Computed values

Task: estimate the vdW-DF-cx result for Co<sub>2</sub>Al<sub>5</sub> (P6<sub>3</sub>/mmc, no. 194).
Answer: spin magnetic moment μ<sub>S</sub> on the cobalt atom 0.00 Bohr magnetons

Task: estimate the HSE result for CsYHgSe<sub>3</sub> (Cmcm, no. 63) (lattice parameters and atomic positions from r2SCAN+rVV10).
Answer: calculated direct band gap 2.36 eV
When it is measured, the band gap is 2.54 eV (single crystal, (001) face, single-crystal optical absorption).

Task: estimate the rev-vdW-DF2 result for KOH (P21/c).
Answer: calculated bandgap 3.81 eV

Task: estimate the rev-vdW-DF2 result for marcasite-type ruthenium diarsenide (Pnnm, no. 58).
Answer: a-axis lattice constant 5.464 Å, lattice constant b 6.217 Å and unit-cell edge length c 2.999 Å
When RuAs2 (Pnnm) is measured, a = 5.41, b = 6.17 Å (on the paper's own axes).

Task: estimate the revPBE result for K<sub>3</sub>Cu<sub>3</sub>Th<sub>2</sub>S<sub>7</sub> (Cmcm, no. 63).
Answer: a-axis lattice constant 4.112 Å, lattice constant b 14.788 Å and unit-cell edge length c 24.910 Å

Q: What does HSE give for EuIrGe3 (I4mm)?
A: The shear modulus (isotropic average) is 46.7 GPa, the polycrystalline elastic modulus E is 121 GPa, the polycrystalline Poisson's ratio ν is 0.295, the elastic constant C<sub>11</sub> is 167 GPa, the elastic constant C<sub>12</sub> is 49.2 GPa and the elastic constant C<sub>13</sub> is 70.8 GPa.

Q: What does LDA give for CsCl-type iron monoaluminide?
A: The incompressibility is 205 GPa.
In experiments on it, the bulk modulus is 150 GPa (B2).

Task: estimate the PBE+U result for K2Mo3O10 (C2/c).
Answer: atomic volume 17.8 A^3/atom
Experiment gives K2Mo3O10 (C2/c) a volume of 16.02 Å³/atom (diffraction).

Task: estimate the B3LYP result for GdVO<sub>4</sub> (gadolinium orthovanadate) (I4<sub>1</sub>/amd, no. 141).
Answer: calculated direct band gap 4.82 eV

Q: What does BEEF-vdW give for NiSO<sub>4</sub> (nickelous sulfate) (Cmcm, no. 63)?
A: The atomic volume is 11.3 A^3/atom.
Measurements on NiSO4 (Cmcm) find a volume of 10.68 Å³/atom (diffraction).

Task: estimate the GGA-PBE result for Cs<sub>3</sub>As (tricesium arsenide) (P6<sub>3</sub>cm, no. 185).
Answer: a-axis lattice constant 11.067 Å and unit-cell edge length c 11.411 Å
When it is measured, a = 10.783, c = 11.147 Å (293 K, diffraction).

Q: What does GGA-PBEsol give for tolbachite (copper dichloride) (C2/m, no. 12)?
A: The spin magnetic moment μ<sub>S</sub> on the copper atom is 0.45 Bohr magnetons.
Experimentally, CuCl2 (C2/m) has an ordered moment of 0.5 μB (for Cu, at 2 K, by neutron diffraction, on a powder).

Q: What does vdW-DF2 give for cubic boron nitride?
A: The incompressibility is 346 GPa.
When BN (F-43m) is measured, the bulk modulus is 369 GPa (cubic).

Task: estimate the r2SCAN-L result for wurtzite-stannite copper cadmium germanium sulfide (Pmn2<sub>1</sub>, no. 31).
Answer: calculated bandgap 0.58 eV
In experiments on it, the band gap is 2.0 eV (wurtz-stannite, 300 K, average or recommended value).

Q: What does DD-RSH-CAM give for Na2Ti3O7 (P21/m) (on the r2SCAN structure)?
A: The calculated bandgap is 6.46 eV.
As measured, it has an optical gap of 3.7 eV (pristine, undoped, UV-vis diffuse reflectance).

Task: estimate the r2SCAN+rVV10, corrected for spin-orbit coupling result for defect chalcopyrite HgIn<sub>2</sub>Te<sub>4</sub> (I-4, no. 82).
Answer: formation energy -0.38 eV/atom